Computed values

r2SCAN run on monoclinic lanthanum(III) tungstate [C2/c, #15], Bi dopant on a W site (4-fold site), 1-in-6 replacement finished: theoretical largest eigenvalue gap in the neighborhood of the Fermi level = 1.991 eV, theoretical highest occupied to lowest unoccupied eigenvalue gap = 0.000 eV
HISS run on cubic TiAuTl [F-43m, #216] finished: V/N = 21.0 Å3/atom
rVV10 run on monoclinic HfSeTe [Cm, #8], Sb dopant on a Te site (site 4 of 5), 1-in-10 replacement finished: electronic density of states near the Fermi level (within about 0.4 eV) = 0.242 states/eV per atom
r2SCAN run on monoclinic bismuth niobate (010) surface [C2/c, #15], thickness t = 11.2 Å finished: E_vac − E_CBM = 4.49 eV
r2SCAN run on TiPdIn [P-62m], (10-10) surface, 4.4 Å film finished: electronic density of states near the Fermi level (within about 0.2 eV) = 0.724 states/eV per atom, spin polarization P close to the Fermi level = 68.96 %, maximum site-projected spin moment = 0.701 Bohr magnetons
PBEsol run on rhombohedral BaRhPt2Ga4 [R-3m, #166] finished: compression modulus = 91 GPa
LDA run on monoclinic PbCd3Se2Te2 [Cm, #8], Sb dopant on a Te site (next to 4 Cd), 1-in-8 replacement (remark: doubtful: it includes the strain energy of another functional's geometry) finished: substitution energy = 1.20 eV
LDA run on HgGa2Se2, (010) film, about 9 Å thick ({11-20} on the underlying hexagonal axes), with S for the outermost Se finished: valence band maximum below the vacuum level = 5.18 eV
MACE-MPA-0 (machine-learned potential) run on FePt3 [P63/mmc] finished: E_form = -0.17 eV atom⁻¹ [experimental value: FePt3 (Pm-3m): formation enthalpy = -82.78 kJ/mol (high-temperature direct synthesis calorimetry)]
optB88-vdW run on alpha-vanadium pentoxide [Pmmn, #59], Cu dopant on a vanadium site, 1-in-8 replacement finished: total spin moment per cell = 2.003 Bohr magnetons, maximum site-projected spin moment = 1.123 Bohr magnetons
r2SCAN run on Rh3Pt7, (100)-oriented film, t_film ≈ 14 Å, surface ∥ parent {110}_cubic, outermost Pt → Ru finished: electronic density of states near the Fermi level (within about 0.2 eV) = 1.366 states/eV per atom, spin polarization P close to the Fermi level = 13.49 %, maximum site-projected spin moment = 2.018 Bohr magnetons
HISS run on SrHN [Cmcm], (001) surface, 8.1 Å film finished: valence band maximum below the vacuum level = 3.51 eV